Simulation summary

Q: What does r2SCAN give for a (010) film of TiSi (about 8 Å thick, with Hf for the outermost Ti)?
A: The electron work function is 3.5 eV.

Q: What does r²SCAN+D3(BJ) give for a N atom occupying an O lattice site (6-fold site) in orthorhombic Na₃BiO₄ (Cmmm) (doped with 25% nitrogen, biaxially strained by -0.8% in the ordered crystal's own (001) plane)?
A: The net magnetic moment of the simulation cell (spin only) is 1 Bohr magnetons and the maximum local spin moment is 0.600 Bohr magnetons.

Task: estimate the PBE+D3(BJ) result for hexagonal Al₆SiGe (P6̄m2).
Answer: formation energy 0.1 eV atom⁻¹

Task: estimate the PBEsol result for a free-standing 2D crystal of GeSSe (remark: doubtful).
Answer: CBM depth below vacuum 5.6 eV

Q: What does PBEsol give for a neutral vacant Mo site in orthorhombic Nb₂MoSi₆ (C222) (supercell size: 36 atoms, reference: pure elements)?
A: The formation energy E_f is 3.6 eV.

Task: estimate the LDA result for the (100) surface of Ge3Si (P-4m2) (13.9 Å film, hydrogen-capped).
Answer: valence band maximum below the vacuum level 4.4 eV

Q: What does PET-OMat-S (machine-learned potential) give for orthorhombic Rh₂Co₃CuNi₂ (Fmm2)?
A: The atomic volume is 12 Å3/atom.

Q: What does PET-OMat-S (machine-learned potential) give for hexagonal TaW₂Mo₂N₅ (P6̄m2)?
A: The polycrystalline shear modulus in the Voigt-Reuss-Hill approximation is 137.6 GPa, the E_VRH is 364.8 GPa, the C11 is 577.6 GPa, the C12 is 202.5 GPa, the C13 is 249.9 GPa and the C33 is 578.2 GPa.

Task: estimate the PBE+D3(BJ) result for triclinic Re₃Se₄Cl (P1̄).
Answer: calculated smallest direct gap 1.164 eV

Q: What does r2SCAN give for a neutral Co vacancy (4-fold site) in Hf4Co7Ge6 (Im-3m) (34-atom cell)?
A: The density of states within about 0.4 eV of the Fermi energy is 0.481 states/eV per atom.

Q: What does LDA give for orthorhombic SnGeO₄ (Cmmm) (remark: doubtful: it includes the strain energy of another functional's geometry)?
A: The formation energy is -2.0 eV atom⁻¹.

Q: What does r²SCAN+D3(BJ) give for an I atom occupying a Te lattice site (site 8 of 8) in monoclinic W₃MoTe₈ (Pm) (1-in-16 replacement)?
A: The density of states within about 0.4 eV of the Fermi energy is 0.255 states/eV per atom.

Q: What does PBE+D3(BJ) give for a (110)-oriented surface of fcc Ca (Fm3̄m) (slab thickness = 13.5 Å)?
A: The electron work function is 2.8 eV.
Experiment gives Ca (Fm-3m) a work function of 2.76 eV (thermionic).

Task: estimate the PW91 result for a (101)-oriented surface of tetragonal RuNiSi₄ (P4/mmm) (slab thickness = 12.7 Å).
Answer: calculated band gap Eg 0.0 eV

Q: What does rev-vdW-DF2 give for the (110) surface of zinc-blende ZnS (F-43m) (9.5 Å film)?
A: The CBM depth below vacuum is 3.9 eV.
Measurements on it find an electron affinity of 3.8 eV ((110) face, photoemission ionisation energy minus band gap).

Q: What does PBE+D3(BJ) give for a (001)-oriented surface of α-cristobalite SiO₂ (P4₃2₁2) (slab thickness = 5.3 Å)?
A: The valence band maximum below the vacuum level is 7.9 eV.
Measurements on SiO2 (amorphous) find an ionisation energy of 9.4 eV.